Simulation summary

1. Mg2AsBiO6 [R3]: HSEsol electron effective mass m* 0.70 m0
2. NiGa2P3 [Cm]: DFT-r2SCAN mass density 4.325 g/cc, avg. NN distance rNN 2.245 Å, a-axis length 6.511 Å, lattice constant b 11.22 Å, unit-cell parameter c 6.497 Å, angle β between the conventional lattice vectors a and c 109.7 °
3. CO2 [P42/mnm], at 2 GPa: r²SCAN+rVV10 (remark: without LO-TO splitting) maximum zone-center phonon frequency (no LO-TO splitting) 2369 cm^-1; vs experiment: CO2 (alpha-CO2 (cubic), Pa-3): highest zone-centre phonon = 2344 cm⁻¹ (film, 65 K, infrared transmission spectroscopy)
4. SrCaPb2Te4 [Imma], Imma-type order, 62% pairs of dissimilar atoms: DFT-r2SCAN cell volume per atom 35.2 Å³ per atom
5. Na4HgP2 [R-3m], -0.75% uniaxial strain along [0001]: DFT-PBEsol (remark: without LO-TO splitting) maximum zone-center phonon frequency (no LO-TO splitting) 344 cm^-1; vs experiment: unstrained Na4HgP2 (R-3m): highest zone-centre phonon = 350 cm⁻¹ (powder, far-infrared absorption)
6. In3GaBP5 [R3m]: PET-OMat-S (machine-learned potential) E_f -0.05 eV atom⁻¹
7. CrB-type YCo [Cmcm]: DFT-PBEsol DOS within ~0.2 eV of EF 0.946 states/eV per atom, average vF 1.748 10⁵ m/s
8. Tl5HF4 [C2/m]: DFT-PBEsol cell volume per atom 20.4 Å³ per atom
9. C15 ScNi2: r²SCAN-L DOS within ~0.2 eV of EF 0.726 states/eV per atom
10. NaSrPbNbO6 [F-43m]: DFT-PBEsol E_f -2.16 eV atom⁻¹
11. Pt2NiZn [I4/mmm], spins alternating (110) planes: DFT-HSE06 calculated electronic band gap 0.00 eV
12. NiW [Pm-3m], lattice parameters set to NiMn values: PBEsol+SOC net spin moment 0.00 μB/atom
13. Ge3Se2S [Amm2], +0.8% equibiaxial strain in (001): r²SCAN+rVV10 longest Se–neighbour distance in the first coordination sphere 2.762 Å, εzz (z normal to the (001) plane) -0.535 %
14. ordered GaSe0.25S0.75 [C2/m], C2/m-type order, 50% pairs of dissimilar atoms: SCAN+rVV10 (remark: doubtful: it includes the strain energy of another functional's geometry) E_f -0.72 eV atom⁻¹
15. LiZnSeH [R-3m]: DFT-PBEsol E_f -0.55 eV atom⁻¹
16. CoIn2SiO6 [R3]: DFT-r2SCAN E_f -1.98 eV atom⁻¹
17. CoSbTe [Pmn21], lattice parameters set to IrSbTe values: OFR2 reflectance at 589 nm 56.60 %, refractive index at 589 nm 4.421, extinction coefficient k at 589 nm 3.370, refractive index at 193 nm 1.252, extinction coefficient k at 193 nm 1.877
18. Hf4ScGaN2 [P-6m2]: DFT-r2SCAN mass density 10.81 g/cc, avg. NN distance rNN 2.438 Å, a-axis length 3.222 Å, unit-cell parameter c 14.63 Å, mean bond length between the Sc site and its 12 nearest neighbours 3.219 Å
19. Pu [Fddd], +2.4% equibiaxial strain in (010): DFT-PBEsol lowest ω_opt(Γ) (< 0 if imaginary) 137.2 cm^-1
20. Y2Pt5Si2 [P4/mmm]: DFT-HSE06 K0 167 GPa
21. MnFe2Si [P42/mmc]: DFT-r2SCAN DOS within ~0.4 eV of EF 0.660 states/eV per atom, spin polarization near the Fermi level 80.27 %, maximum local spin moment 3.221 μ_B, energy relative to the Fm-3m ordering 84.06 meV per atom
22. Al2NbVO8 [Pmma]: DFT-HSE06 cell volume per atom 11.5 Å³ per atom
23. TaAu3 [Pmmn]: DFT-PBEsol E_f -0.07 eV atom⁻¹
24. BaHg2 [Imma]: BEEF-vdW (remark: doubtful) cell volume per atom 34.7 Å³ per atom